DFT-r2SCAN run on fcc Fe [Fm-3m], -1% uniaxial strain along [110] finished: volume = 12.3 Å³ per atom [experiment: unstrained Fe (Fm-3m): volume = 11.58 Å³/atom (diffraction)]
DFT-r2SCAN run on Li6TaBiO8 [Fmm2] finished: volume = 9.8 Å³ per atom
SevenNet-l3i5 (machine-learned potential) run on ScIr2Co [P4/mmm] finished: volume = 14.8 Å³ per atom
DFT-r2SCAN run on Ba3BiAs4 [Immm, No. 71], +1.5% axial strain in the [001] direction finished: volume = 34.1 Å³ per atom
DFT-r2SCAN run on RbLiIrCl6 [P-31c, No. 163] finished: volume = 28.3 Å³ per atom
MACE-MPA-0 (machine-learned potential) run on SiTe2 [I4/mcm, No. 140] finished: volume = 26.3 Å³ per atom
DFT-PBEsol run on Zr4RuRh [P4/mmm, No. 123] finished: volume = 18.6 Å³ per atom
PET-OMat-S (machine-learned potential) run on Rb2KNaCu2As2 [Pm] finished: volume = 29.0 Å³ per atom
WC run on NaLiHfF6 [P312] finished: volume = 12.6 Å³ per atom
mBEEF run on gamma-MoC [P-6m2], +1.5% biaxial strain in the (0001) plane finished: volume = 10.4 Å³ per atom
SevenNet-0 (machine-learned potential) run on HfCuIn [P-62m, No. 189] (remark: doubtful: it relaxed to a cell whose proportions differ from the given one's by over 8%) finished: volume = 18.2 Å³ per atom
EAM (force field) run on CuPdTi2 [Pm, No. 6] finished: volume = 15.8 Å³ per atom
r²SCAN+rVV10 run on Co4Al3Si [R3, No. 146] finished: volume = 11.4 Å³ per atom
rev-vdW-DF2 run on tetragonal BiOBr finished: volume = 21.2 Å³ per atom [experiment: volume = 20.64 Å³/atom (diffraction)]
DFT-PBEsol run on TaNbMn2Ni4 [P4/mmm, No. 123] finished: volume = 12.2 Å³ per atom
MACE-MPA-0 (machine-learned potential) run on V5RuGe2 [P-4m2], -1.6% uniaxial strain along [100] finished: volume = 13.2 Å³ per atom